DFT results

Within PET-OMat-S (machine-learned potential), Ag2CaTe2 (P-3m1) is found to have a mean atomic volume of 28.0 Å³ per atom.

Within r²SCAN, N3Ta4 (I4/mmm) (+1.6% uniaxial strain along [001]) is found to have a mean atomic volume of 11.9 Å³ per atom.

Within r2SCAN+SOC, ScNbMoGa (Cmm2) is found to have a mean atomic volume of 17.6 Å³ per atom.

Within PBEsol, Au2Ti5W (P-4m2) is found to have a mean atomic volume of 15.9 Å³ per atom.

Within PBEsol, HfMg2O4 (C2/m) is found to have a mean atomic volume of 12.7 Å³ per atom.

MgCd2S3 (P-3m1) (+3% biaxial strain in the (0001) plane) was studied in LDA, where its mean atomic volume equals 19.1 Å³ per atom.

Cl4Rb3Tl (I4/mmm) (+3% biaxial strain in the (100) plane) was studied in rev-vdW-DF2, where its mean atomic volume equals 37.2 Å³ per atom.

In experiments on S2Ti (C2/m), the volume is 39.12 Å³/atom (diffraction). S2Ti (P4_2/mnm) was studied in optB86b-vdW, where its mean atomic volume equals 19.4 Å³ per atom.

L10 NiPd was studied in r²SCAN, where its mean atomic volume equals 12.9 Å³ per atom.

Experimentally, NbRh (P4/mmm) has a volume of 15.38 Å³/atom (diffraction). Within r²SCAN, NbRh (P4/mmm) is found to have a mean atomic volume of 15.6 Å³ per atom.

Hf3Si2 (P4/mbm) (-3% biaxial strain in the (110) plane) was studied in HSE06, where its mean atomic volume equals 17.4 Å³ per atom.

Within r²SCAN, CaGa2NiRh (I-4m2) is found to have a mean atomic volume of 17.3 Å³ per atom.

Within PBEsol, ordered Ba0.5Sr1.5MgAs2 (Cm) is found to have a mean atomic volume of 29.0 Å³ per atom.

Experimentally, Ag3RbSe2 (C2/m) has a volume of 24.75 Å³/atom (diffraction). Ag3RbSe2 (P-3m1) was studied in r²SCAN, where its mean atomic volume equals 31.4 Å³ per atom.

AgAuNi8 (P2/m) was studied in HSE06 (remark: doubtful: the cell isn't fully relaxed), where its mean atomic volume equals 12.9 Å³ per atom.

Within PET-MAD-S 1.6+D3(BJ) (machine-learned potential), PtSeSr2 (R-3m) is found to have a mean atomic volume of 29.2 Å³ per atom.

Si5C3 (I-42m) (+1.5% uniaxial strain along [001]) was studied in SevenNet-l3i5 (machine-learned potential), where its mean atomic volume equals 12.8 Å³ per atom.

GaPd2Zr (Fm-3m) was studied in LDA, where its mean atomic volume equals 15.7 Å³ per atom.

Measurements on GeHfO4 (I41/a) find a volume of 10.34 Å³/atom (diffraction). Within MS-B86bl, GeHfO4 (Cmmm) is found to have a mean atomic volume of 11.1 Å³ per atom.

Within MACE-MPA-0 (machine-learned potential), Au3Cu5 (Cmmm) (-2.4% biaxial strain in the (001) plane) is found to have a mean atomic volume of 14.2 Å³ per atom.

Within MS-B86bl, ZrV2N (P4/nmm) is found to have a mean atomic volume of 13.1 Å³ per atom.

AlLa3O (Pm-3m) was studied in LAK, where its mean atomic volume equals 26.7 Å³ per atom.

NiAs-type BaO (-1.2% uniaxial strain along [1-100]) was studied in B3LYP, where its mean atomic volume equals 21.2 Å³ per atom.

Within BEEF-vdW, ordered HfSe1.75S0.25 (Cm) is found to have a mean atomic volume of 27.4 Å³ per atom.

ordered Cd0.2Zn0.8Se0.8Te0.2 (R3m) (-0.8% biaxial strain in the (11-20) plane) was studied in PBEsol, where its mean atomic volume equals 24.3 Å³ per atom.

Within LDA, S2Sc3 (R-3m) is found to have a mean atomic volume of 18.4 Å³ per atom.

Within r²SCAN, AuCa4Cu (I422) is found to have a mean atomic volume of 29.0 Å³ per atom.

Within PBEsol, Ag2C3Cs2Si (Pmm2) is found to have a mean atomic volume of 32.7 Å³ per atom.

In the lab, InN (P63mc) shows a volume of 15.39 Å³/atom (diffraction). B1 InN was studied in PBEsol, where its mean atomic volume equals 12.6 Å³ per atom.

FePdPtTa (I-4m2) was studied in r²SCAN, where its mean atomic volume equals 14.8 Å³ per atom.

Cr7Ge (Pm-3) was studied in PBEsol, where its mean atomic volume equals 11.5 Å³ per atom.

BaCa3Pb8 (R32) was studied in r²SCAN, where its mean atomic volume equals 37.1 Å³ per atom.